First-principles data

When tetragonal Ti3Ni2Ga (P4/mmm) is calculated with r²SCAN, the ρ is 6.483 g/cm^3, the mean nearest-neighbor separation is 2.608 angstrom, the cell parameter a is 2.883 angstrom, the c lattice constant is 10.19 angstrom and the d_avg (Ti site to first-shell neighbours) is 2.778 angstrom. We ran optB88-vdW on Ta3As5 (Cmcm) and found that its ΔE_f is -0.1 eV per atom. When orthorhombic YZrAg2 (Amm2) is calculated with PET-MAD-S 1.6 (machine-learned potential), the wavenumber of the lowest-lying optical phonon at the Brillouin zone centre (negative if imaginary) is 77.10 cm⁻¹. When K3P (P63/mmc) (+2.4% biaxial strain in the (0001) plane) is calculated with DFT-LDA (remark: doubtful: the gap is so narrow that the bands may be crossed or inverted), the calculated E_g is 0.1 eV. We ran GGA-PBEsol on WGe5C6 (C222) (at 12 GPa) and found that its electronic density of states near the Fermi level (within about 0.4 eV) is 0.325 states/eV per atom. When B1 magnesium sulfide is calculated with optB88-vdW, the V/N is 18 Å³ per atom. Experiment gives it a volume of 17.61 Å³/atom (diffraction). We ran HLE17 on cubic Mn2CoAl (F-43m) (-0.5% strain applied along the [001] axis) and found that its maximum site-projected spin moment is 3.764 Bohr magnetons. When B4N3P (Cm) is calculated with GFN1-xTB (tight binding) (remark: doubtful), the CBM effective mass is 0.98 m_e. We ran r2SCAN+SOC on NiAs-type scandium monotelluride and found that its V/N is 26 Å³ per atom. When orthorhombic Ga3SbNAs3 (Amm2) (in the unit cell of Ga3AlNAs3) is calculated with PET-MAD-S 1.6 (machine-learned potential) (remark: without LO-TO splitting), the highest-frequency Γ mode without LO–TO splitting is 526 cm⁻¹. When tetragonal CdSnZn2Te4 (I-4) (uniaxial strain ∥ [001]: +1.5%, transverse dimensions constant) is calculated with r²SCAN, the wavenumber of the lowest-lying optical phonon at the Brillouin zone centre (negative if imaginary) is 30.87 cm⁻¹. When hexagonal Zr2InZn6 (P6/mmm) is calculated with AM05, the calculated E_g is 0.0 eV. We ran r2SCAN+rVV10 on orthorhombic PbSi7C2Ge6 (Imm2) (+0.8% strain applied along the [001] axis) and found that its calculated E_g is 0.0 eV. We ran GGA-PBEsol on cubic Co3Rh (Pm-3m) and found that its wavenumber of the lowest-lying optical phonon at the Brillouin zone centre (negative if imaginary) is 143.2 cm⁻¹. We ran TASK on tetragonal ZnHfN2 (I-42d) and found that its CBM effective mass is 0.61 m_e. We ran HSE on orthorhombic NiSi2 (nickel disilicide) (Pnnm) (in the unit cell of PtSi2) and found that its calculated E_g is 0.0 eV. When rhombohedral tungsten disulfide (+2.4% strain applied along the [1-100] axis) is calculated with GFN1-xTB (tight binding) (remark: doubtful: it relaxed to a cell whose proportions differ from the given one's by over 8%), the V/N is 17 Å³ per atom. In experiments on unstrained WS2 (R3m), the volume is 17.74 Å³/atom (diffraction). We ran BLYP on rhombohedral TiNb4 (R-3m) and found that its electronic density of states near the Fermi level (within about 0.2 eV) is 1.666 states/eV per atom. We ran MACE-MPA-0 (machine-learned potential) on orthorhombic GaAl3AsP2Sb (Amm2) and found that its ΔE_f is -0.4 eV per atom. When tetragonal Mg2ScNi3 (P4/mmm) is calculated with HSE, the V/N is 14 Å³ per atom. When monoclinic Sr2CdPAs (P21/m) is calculated with GGA-PBEsol, the bulk modulus B is 45 GPa. We ran evGW0@PBEsol on B8 barium oxide and found that its calculated minimum vertical band gap is 3.867 eV. Experiment gives BaO (NaCl type, Fm-3m) a smallest direct gap of 3.98 eV (single crystal, 2 K, direct gap at X point). We ran r²SCAN on hexagonal lithium peroxide (P63/mmc) (-1.5% strain applied along the [11-20] axis) and found that its V/N is 8 Å³ per atom. In the lab, unstrained LiO (P63/mmc) shows a volume of 8.37 Å³/atom (diffraction). When monoclinic TaTiMo2Si4 (Pm) is calculated with r2SCAN+rVV10, the electronic density of states near the Fermi level (within about 0.2 eV) is 0.447 states/eV per atom.